Within MS2, La2BiO2 (I4/mmm) is found to have a calculated bandgap energy of 0.00 eV.
Within LDA, a sheet of CdBr2 (two layers, parallel, Br over Br) is found to have a calculated bandgap energy of 3.03 eV.
Within GGA-PBE, ZrN (P6_3/mmc) is found to have an average volume per atom of 12.1 A^3/atom. In the lab, ZrN (Fm-3m) shows a volume of 11.99 Å³/atom (diffraction).
Within LAK, SnCsBrCl2 perovskite (P4/mmm) is found to have a directionally averaged hole effective mass (harmonic mean) of 0.084 m₀.
YNiIr (Pma2) (2 + 2 superlattice) was studied in GGA-PBEsol, where its density equals 11.65 g/cm³, its average nearest-neighbour interatomic distance equals 2.676 Å, its unit-cell parameter a equals 5.222 Å, its lattice parameter b equals 7.249 Å, its c-axis length equals 5.118 Å and its mean separation ⟨d⟩ between iridium and its 6 closest neighbors equals 2.600 Å.
Within PW91, a sheet of WSe2 (two layers, turned 180°, Se over W) is found to have an electron affinity of 3.64 eV.
GeS2 (Ibam) was studied in r2SCAN+rVV10, where its electron effective mass equals 0.63 m₀.
Within SCAN, SnPbSeS (P4/mmm) (remark: doubtful: it includes the strain energy of another functional's geometry) is found to have a ΔEf of -0.49 eV per atom.